Simulation summary

With r²SCAN, we obtain for the (101) surface of ScMnGe (space group #62) a surface energy σ of 1.47 J m-2.
Calculations on Sr2Ca2As2O (space group #139) with r2SCAN+rVV10 yield a formation energy of -2.01 eV atom⁻¹.
Calculations on the (10-10) surface of CaIn2P2 (space group #194) with r2SCAN+rVV10 yield a surface energy σ of 0.89 J m-2.
With HSEsol, we obtain for Pt7Ge(SO4)8 (space group #2) a formation energy of -1.05 eV atom⁻¹.
With r²SCAN, we obtain for LiGd2RuO6 (space group #14) a magnetic moment of 0.00 μ_B/atom.
Calculations on the (101) surface of Ag2MgGeO4 (space group #7) with r²SCAN (remark: may be polar) yield a surface energy σ of 0.96 J m-2.
Calculations on Li2In2SiSe6 (space group Cc) with r2SCAN+rVV10 yield an average volume per atom of 25.2 Å^3/atom. Experiment gives Li2In2SiSe6 (Cc) a volume of 25.07 Å³/atom (296 K, diffraction).
With r²SCAN, we obtain for Ni5Pt2 (space group #65) a largest atom-resolved magnetic moment of 0.94 μ_B, a Js of 0.69 T, an absolute spin polarisation at the Fermi level of 78 % and a lowest energy among non-FM spin configurations, referenced to FM of 19 meV per magnetic atom.